Calculated properties

Measurements on PtTe (P63/mmc) find a volume of 19.93 Å³/atom (diffraction).
Q: What does PET-OMat-S (machine-learned potential) give for PtTe in P63/mmc?
A: The atomic volume is 22.2 Å3/atom.